Comparing methods with experiment: volume

### L10 MnPd
| source | value | notes |
|---|---|---|
| HSE | 15.48 Å³/atom | calculated |
| MS-PBEl | 14.7 Å³/atom | calculated |
| HSE12s | 15.89 Å³/atom | calculated |
| r2SCAN+rVV10 | 14.54 Å³/atom | calculated |
| r²SCAN | 14.73 Å³/atom | calculated |
| GGA-PBE | 14.77 Å³/atom | calculated |
| GGA-PBEsol | 13.96 Å³/atom | calculated |
| LDA | 13.55 Å³/atom | calculated |
| experiment | 14.84 Å³/atom | diffraction |

### NdBi2O4Br (P4/mmm)
| source | value | notes |
|---|---|---|
| MACE-MPA-0 (machine-learned potential) | 18.61 Å³/atom | calculated |
| GGA-PBE | 18.52 Å³/atom | calculated |
| r²SCAN | 18.18 Å³/atom | calculated |
| experiment | 17.78 Å³/atom | diffraction |

### NaTl (Fd-3m)
| source | value | notes |
|---|---|---|
| r2SCAN+SOC | 25.89 Å³/atom | calculated |
| optB86b-vdW | 26.77 Å³/atom | calculated |
| PBE+D4 | 27.46 Å³/atom | calculated |
| GGA-PBEsol | 26.15 Å³/atom | calculated |
| GGA-PBE | 28.33 Å³/atom | calculated |
| LDA | 24.49 Å³/atom | calculated |
| PBE+D3(BJ) | 25.98 Å³/atom | calculated |
| r²SCAN | 26.25 Å³/atom | calculated |
| experiment | 25.97 Å³/atom | diffraction |
| experiment | 26.19 Å³/atom | diffraction |

### C5H10N3O4P (P-1)
| source | value | notes |
|---|---|---|
| r2SCAN+rVV10 | 8.85 Å³/atom | calculated |
| experiment | 9.84 Å³/atom | 153 K, diffraction |
| experiment | 9.44 Å³/atom | 295 K, diffraction |

### C30H12O4 (P-1)
| source | value | notes |
|---|---|---|
| rVV10 | 9.504 Å³/atom | calculated |
| HSE06+D3 | 9.754 Å³/atom | calculated |
| r2SCAN+rVV10 | 9.354 Å³/atom | calculated |
| r2SCAN+D3(BJ) | 9.456 Å³/atom | calculated |
| experiment | 9.64 Å³/atom | 100 K, diffraction |

### ThSe2 (Pnma)
| source | value | notes |
|---|---|---|
| GGA-PBE | 25.79 Å³/atom | calculated |
| r2SCAN+SOC | 25.78 Å³/atom | calculated |
| SevenNet-0 (machine-learned potential) | 25.75 Å³/atom | calculated |
| r²SCAN | 25.8 Å³/atom | calculated |
| GGA-PBEsol | 24.68 Å³/atom | calculated |
| r2SCAN+rVV10 | 25.45 Å³/atom | calculated |
| HSEsol | 24.78 Å³/atom | calculated |
| optB88-vdW | 25.89 Å³/atom | calculated |
| experiment | 25.41 Å³/atom | diffraction |

### HoTiGe (P4/nmm)
| source | value | notes |
|---|---|---|
| SevenNet-0 (machine-learned potential) | 20.91 Å³/atom | calculated |
| r²SCAN | 20.7 Å³/atom | calculated |
| LDA | 19.37 Å³/atom | calculated |
| PET-OMat-S (machine-learned potential) | 20.78 Å³/atom | calculated |
| GGA-PBEsol | 20.44 Å³/atom | calculated |
| experiment | 20.30 Å³/atom | diffraction |

### C10H8Cl2N2OPb (C2)
| source | value | notes |
|---|---|---|
| r2SCAN+rVV10 | 12.22 Å³/atom | calculated |
| experiment | 12.71 Å³/atom | 293 K, diffraction |